Simulation summary

At the PBE level, ZnMgSSe (Pmm2) (uniaxially strained by +2% along [001], zero transverse strain) shows a directional harmonic mean hole mass ⟨1/m$_{h}$*⟩⁻¹ of 0.441 m_e, a ΔE vs. the undeformed cell of 1.972 meV atom⁻¹ and an axial stress under uniaxial loading (tensile positive) of 1.481 GPa. According to PBEsol, Al$_{2}$GaB$_{2}$N$_{5}$ (R3m) has a volume of 9 Å3/atom. According to PBE, Co$_{4}$Mn$_{4}$CN (P4/mmm) (under 1.5 GPa) has a theoretical bandgap energy of 0.0 eV. At the MACE-MPA-0 (machine-learned potential) level, MnHgTe$_{2}$ (P$\bar{4}$m2) (+1.5% (001) biaxial strain) shows a volume of 35 Å3/atom. At the rSCAN level, IrCo3Si4 (R3) shows a theoretical bandgap energy of 0.0 eV. At the PBEsol level, Bi$_{2}$Sn$_{3}$ (Pn$\bar{3}$m) (under 0.5 GPa) (remark: doubtful: the k-mesh, or the interpolation on it, may be too coarse) shows an electronic DOS in a window of about ±0.2 eV centered on the Fermi energy of 0.302 states/eV per atom. According to PET-OMat-S (machine-learned potential), MgS$_{3}$ (Pmm2) has an enthalpy of formation of -0.4 eV atom⁻¹. According to MACE-MPA-0 (machine-learned potential), CuPt-ordered AlGaAs$_{2}$ (uniaxial strain ε = -3% along [0001]) (remark: without LO-TO splitting) has a highest Γ-point phonon frequency of 340 cm⁻¹. According to PBE+D3(BJ), HfV4S5Se5 (P3m1) (at 2 GPa) has a volume strain ε$_{V}$ of -4.582 %. According to PET-OMAD-S (machine-learned potential), Ge$_{2}$Sb$_{2}$S$_{5}$ (Cm) (uniaxial strain ε = +1.6% along [001]) has a ΔE vs. the undeformed cell of 0.719 meV atom⁻¹ and an axial stress under uniaxial loading (tensile positive) of 0.642 GPa. At the rev-vdW-DF2 level, In3GaSe4 (Cmmm) (+1.5% uniaxial strain along [001]) shows an electronic DOS in a window of about ±0.2 eV centered on the Fermi energy of 0.380 states/eV per atom. At the HSEsol level, TiGeO$_{4}$ (P2$_{1}$/c) (uniaxial strain ε = -1.5% along [100]) shows a theoretical minimum direct energy gap of 3.151 eV. At the PBE level, Pb$_{2}$MnCa (I$\bar{4}$m2) shows a cell parameter a of 4.553 Å, a lattice parameter c of 20.86 Å, a mass density of 7.826 g cm⁻³, a nearest-neighbor distance averaged over all atoms of 3.051 Å, a shortest bond length from Pb to its first coordination sphere of 2.837 Å and a distance from Pb to its farthest first-shell neighbor of 3.564 Å. At the PBE level, Ti$_{2}$Hf$_{2}$CN$_{3}$ (R$\bar{3}$m) (uniaxial strain ε = +4.5% along [0001]) shows a volume of 11 Å3/atom. According to LDA, NbHfN$_{2}$ (C2/m) (R$\bar{3}$m atomic arrangement) has an electronic DOS in a window of about ±0.4 eV centered on the Fermi energy of 0.344 states/eV per atom. At the PBEsol level, SnAlMn (P4/nmm) shows an enthalpy of formation of -0.1 eV atom⁻¹. According to rigid-ion Morse (force field), GeSi$_{3}$O$_{8}$ (P3) has a volume of 18 Å3/atom. According to r2SCAN+D3(BJ)-ATM, kappa-Al$_{2}$O$_{3}$ (-1% (001) biaxial strain) has a volume of 9 Å3/atom. In experiments on unstrained Al2O3 (Pna21), the volume is 9.03 Å³/atom (diffraction). At the MACE-MPA-0 (machine-learned potential) level, Al$_{2}$BiLuO$_{6}$ (P4/mmm) (remark: without LO-TO splitting) shows a highest Γ-point phonon frequency of 762 cm⁻¹. At the PBE level, anti-K2NiF4-type Ca$_{4}$P$_{2}$O (+2.25% (110) biaxial strain, out-of-plane dimension fixed) shows a CBM effective mass of 0.29 m_e. According to r2SCAN, Pb$_{2}$KBr$_{5}$ (I4/mcm) has a directional harmonic mean hole mass ⟨1/m$_{h}$*⟩⁻¹ of 1.403 m_e. At the PBEsol level, Sc2In3GaN6 (Cm) (+1.2% biaxial strain in the (001) plane) shows a ΔE vs. the undeformed cell of 3.317 meV atom⁻¹ and a mean biaxial stress (tension positive) of 3.866 GPa. At the LDA level, Zr$_{3}$N$_{4}$ (I$\bar{4}$3d) (remark: doubtful: it includes the strain energy of another functional's geometry) shows an enthalpy of formation of -1.7 eV atom⁻¹. According to PBE, MnHf (P$\bar{6}$m2) has a volume of 18 Å3/atom. According to PBE0@PBE, β-Si3N4 (P63/m) (started as P63) has a theoretical minimum direct energy gap of 6.744 eV. Measurements on Si3N4 (γ, spinel, Fd-3m) find a band gap of 5.05 eV. At the PBEsol level, CuAgCo (Imm2) (under 9 GPa) shows a distance from Cu to its farthest first-shell neighbor of 2.834 Å and a volume strain ε$_{V}$ of -4.973 %. At the PET-OMat-S (machine-learned potential) level, NiPtFeMn (Cmmm) shows a K$_{0}$ of 69 GPa. According to PBE, Fe$_{2}$YSi$_{2}$ (I4/mmm) has an electronic DOS in a window of about ±0.2 eV centered on the Fermi energy of 0.889 states/eV per atom. According to r2SCAN, SiSn (P3m1) (-1.5% (0001) biaxial strain, out-of-plane dimension fixed) has a theoretical minimum direct energy gap of 0.644 eV. According to PBE0, TiSnBa$_{2}$O$_{6}$ (Fm$\bar{3}$m) (+1% (001) biaxial strain) has a theoretical minimum direct energy gap of 4.893 eV. At the HSE06 level, a two-dimensional (2D) nanosheet of InSbSe$_{3}$ shows a theoretical minimum direct energy gap of 1.734 eV. According to PBE, MnCoGa2 (I4/mmm) has a net spin moment of 0.0 μB per atom. Experiment gives MnCoGa2 (Fm-3m) a saturation moment per atom of 0.335 μB (5 K, magnetometry).